DFT results

We ran MACE-MPA-0 (machine-learned potential) on Ta₅Nb₅Si₆ [I-4, no. 82] (+2.4% biaxial strain in the (001) plane) and found that its volume is 16.4 Å³/atom. We ran r2SCAN+rVV10 on CdSn2ZnO4 [P4mm] and found that its volume is 14.9 Å³/atom. We ran PBE on HfCoNiSi₂ [C2, no. 5] and found that its volume is 13.5 Å³/atom. We ran r2SCAN on Cd₃MgZn₂O₆ [P31m, no. 157] (+1% uniaxial strain along [11-20]) and found that its volume is 14.0 Å³/atom. When InGaZnO₄ [R3m, no. 160] is calculated with MACE-MPA-0+D3(BJ) (machine-learned potential), the volume is 12.0 Å³/atom. When W₂Hf₂Se₇Te [P3m1, no. 156] is calculated with PBE+D3(BJ), the volume is 22.4 Å³/atom. We ran PBE on Sc2InAlO6 [R3] (R3 order with 54% unlike pairs) and found that its volume is 11.4 Å³/atom. Measurements on MoCl3 (C2/m) find a volume of 22.22 Å³/atom (diffraction). We ran rVV10 on alpha-MoCl₃ [C2/m, no. 12] and found that its volume is 22.7 Å³/atom. When AlB3N4 [Pmm2] is calculated with PET-OMAD-S+D3(BJ) (machine-learned potential), the volume is 10.3 Å³/atom. When CaSrSn₂O₆ [P4/mmm, no. 123] (at 4 GPa) is calculated with PBEsol, the volume is 12.9 Å³/atom. When Cr₅ZnAs₃ [P-3c1, no. 165] is calculated with PBE, the volume is 13.7 Å³/atom. When KIn₂CP [P4mm, no. 99] (-2.25% biaxial strain in the (110) plane) is calculated with MACE-MPA-0 (machine-learned potential), the volume is 26.0 Å³/atom. When SiGe [Pmna, no. 53] (-2% biaxial strain in the (001) plane) is calculated with r2SCAN, the volume is 20.8 Å³/atom. We ran PBEsol on WHfO4 [P2/c] and found that its volume is 11.6 Å³/atom. We ran SevenNet-l3i5 (machine-learned potential) on Hf₂ZrTiN₄ [Cmmm, no. 65] (at 2 GPa) and found that its volume is 11.3 Å³/atom. We ran rev-vdW-DF2 on Al3B5N8 [Pmm2] (at 6 GPa) and found that its volume is 9.2 Å³/atom. When BaSnO₂Se [P4/mmm, no. 123] is calculated with MACE-MPA-0 (machine-learned potential), the volume is 20.6 Å³/atom. When InGaSb₂ [P3m1, no. 156] (-1% biaxial strain in the (10-10) plane) is calculated with PET-MAD-S 1.6 (machine-learned potential), the volume is 31.6 Å³/atom. We ran PET-OMat-S (machine-learned potential) on MgZnSe₂ [R3m, no. 160] and found that its volume is 25.3 Å³/atom. We ran PBEsol on ZrHf2O6 [C222] (at 1.5 GPa) and found that its volume is 24.1 Å³/atom. We ran PBEsol+U+D3(BJ) on MgSnO2 [P4mm] (at 2 GPa) and found that its volume is 15.1 Å³/atom. When PtCdGa₄Bi₄ [C222, no. 21] (at 4.5 GPa) is calculated with PBEsol, the volume is 23.1 Å³/atom. We ran MACE-MPA-0 (machine-learned potential) on CoFe₃B₄ [Pm, no. 6] and found that its volume is 7.8 Å³/atom. When Ta₂NbMoP₄ [P3m1, no. 156] is calculated with WC, the volume is 15.3 Å³/atom. When GeSi₃O₈ [C2/m, no. 12] (-1% uniaxial strain along [001]) is calculated with LDA, the volume is 8.0 Å³/atom. When Si4CGe3 [Amm2] (+0.8% uniaxial strain along [010]) is calculated with GFN1-xTB (tight binding), the volume is 19.7 Å³/atom. When HfN (Fm-3m) is measured, the volume is 11.53 Å³/atom (diffraction). We ran LDA on WC-type HfN and found that its volume is 11.4 Å³/atom. When TaWMoP3 [P3m1] (+3% uniaxial strain along [0001]) is calculated with PET-MAD-S 1.6 (machine-learned potential), the volume is 15.0 Å³/atom. Experiment gives MgAg (Pm-3m) at ambient pressure a volume of 18.00 Å³/atom (diffraction). When B2 MgAg [Pm-3m] (at 8 GPa) is calculated with EAM (force field), the volume is 18.0 Å³/atom. When MgCd2SnO4 [P3m1] is calculated with MACE-MPA-0 (machine-learned potential), the volume is 16.0 Å³/atom. We ran SevenNet-l3i5 (machine-learned potential) on BaCaAl₇Ga [P2, no. 3] (+1% biaxial strain in the (010) plane) and found that its volume is 22.7 Å³/atom. When InAl₇P₈ [R3m, no. 160] is calculated with PBE+D3, the volume is 21.4 Å³/atom.